{"compound": "Ga₂Si₂O₇", "space_group": "C2/c", "method": "r2SCAN", "bulk modulus [GPa]": 129}
{"compound": "Sr2Zn2As3", "space_group": "C2/m", "method": "r2SCAN", "bulk modulus [GPa]": 55}
{"compound": "Ru5Si3", "space_group": "Pbam", "method": "r2SCAN", "bulk modulus [GPa]": 268}
{"compound": "perovskite ScCrO₃", "method": "r²SCAN+U", "bulk modulus [GPa]": 217}
{"compound": "AuGa₁₅Se₄₀", "space_group": "P1", "method": "r²SCAN+rVV10", "bulk modulus [GPa]": 19}
{"compound": "Tb₂MgPd₂", "space_group": "P4/mbm", "method": "r2SCAN", "bulk modulus [GPa]": 81}
{"compound": "Sc₂InTe₄", "space_group": "Cmcm", "method": "r²SCAN+rVV10", "bulk modulus [GPa]": 48}
{"compound": "tetragonal YPO₄", "method": "r²SCAN+rVV10", "bulk modulus [GPa]": 156, "expt.": "bulk modulus = 149 GPa (zircon, 300 K, synchrotron powder XRD)"}
{"compound": "anti-Ruddlesden-Popper Ba₄Bi₂O", "method": "r2SCAN", "bulk modulus [GPa]": 35}
{"compound": "Li₂FeI₄", "space_group": "P-42m", "method": "r²SCAN+rVV10", "bulk modulus [GPa]": 14}
{"compound": "Nd2Co3Al9", "space_group": "Cmcm", "method": "r2SCAN", "bulk modulus [GPa]": 114}
{"compound": "Tb2MgGe2", "space_group": "P4/mbm", "method": "PBEsol", "bulk modulus [GPa]": 79}
{"compound": "YPd₆Ga₄", "space_group": "P-6m2", "method": "r2SCAN", "bulk modulus [GPa]": 147}
{"compound": "Fe₅Al₃B₂", "space_group": "P4/mbm", "method": "r2SCAN", "bulk modulus [GPa]": 153}
{"compound": "As₂Te₂S", "space_group": "R-3m", "method": "LDA", "bulk modulus [GPa]": 44}
{"compound": "D019 Ti₃In", "method": "r²SCAN+rVV10", "bulk modulus [GPa]": 119}
{"compound": "KZnSb", "space_group": "P6₃/mmc", "method": "r²SCAN+rVV10", "bulk modulus [GPa]": 30}
{"compound": "RhW7Se16", "space_group": "Amm2", "method": "r²SCAN+rVV10", "bulk modulus [GPa]": 50}
{"compound": "hexagonal close-packed Os", "method": "r2SCAN", "bulk modulus [GPa]": 431, "expt.": "bulk modulus = 426 GPa"}
{"compound": "PbCu₃S₄", "space_group": "P3m1", "method": "r2SCAN", "bulk modulus [GPa]": 63}
{"compound": "ThSiS", "space_group": "I4/mmm", "method": "r²SCAN+rVV10", "bulk modulus [GPa]": 111}
{"compound": "ZnBe₂S₃", "space_group": "Cc", "method": "r²SCAN+rVV10", "bulk modulus [GPa]": 93}
{"compound": "Sr7BiW16O48", "space_group": "P1", "method": "r²SCAN+U", "bulk modulus [GPa]": 97}
{"compound": "Ti₃NbAl₂", "space_group": "P-3m1", "method": "r2SCAN", "bulk modulus [GPa]": 130}
{"compound": "Sc6Sb5Te", "space_group": "C2/m", "method": "r²SCAN+rVV10", "bulk modulus [GPa]": 72}
{"compound": "Ge3N4", "space_group": "P31c", "method": "r²SCAN+rVV10", "bulk modulus [GPa]": 187, "expt.": "bulk modulus = 178 GPa (α)"}
{"compound": "orthorhombic perovskite CsSrCl₃", "method": "r²SCAN+rVV10", "bulk modulus [GPa]": 24}
{"compound": "Sr₂CdTeO₆", "space_group": "Fm-3m", "method": "r²SCAN+rVV10", "bulk modulus [GPa]": 138}
{"compound": "Li₃Pd₅", "space_group": "Cmmm", "method": "r2SCAN", "bulk modulus [GPa]": 89}
{"compound": "Fe₅Ni₇", "space_group": "C2/m", "method": "r²SCAN+rVV10", "bulk modulus [GPa]": 203}
{"compound": "Ag₂S₃", "space_group": "Fdd2", "method": "r2SCAN", "bulk modulus [GPa]": 25}
{"compound": "Ca₃SnSe₄", "space_group": "R-3m", "method": "r²SCAN+rVV10", "bulk modulus [GPa]": 54}